According to WC, Fe7Ni (C2/m) (+2% biaxial strain in the (001) plane) has a calculated bandgap energy of 0.0 eV.

According to LAK, RuCo2PdSi8 (P4/mmm, no. 123) has a calculated bandgap energy of 0.0 eV.

In experiments on PbBr2 (Pnma), the band gap is 4.1 eV (8 K, two-photon excitation spectroscopy). According to HSE06@PBE, PbBr2 (P42/mnm, no. 136) has a calculated bandgap energy of 3.2 eV.

At the HSE06 level, Sn2TiSe3Te3 (P3m1, no. 156) shows a calculated bandgap energy of 0.0 eV.

Experimentally, C (diamond, Fd-3m) has a band gap of 5.33 eV (indirect). At the HSE06@PBE level, C (R-3, no. 148) shows a calculated bandgap energy of 4.7 eV.

According to HSE06, SnZn3Hf4O12 (Im-3) has a calculated bandgap energy of 4.8 eV.

Experiment gives unstrained ZnSe0.5Te0.5 (alloy, F-43m) a band gap of 2.12 eV. According to LDA, ordered ZnSe0.5Te0.5 (P-4m2, no. 115) (ε_biax = +1% in the (100) plane, all other strains zero) has a calculated bandgap energy of 0.7 eV.

At the HSE06 level, ordered HfSn0.5Ge0.5O4 (Immm, no. 71) (biaxially strained by -1.6% in the (001) plane) shows a calculated bandgap energy of 3.8 eV.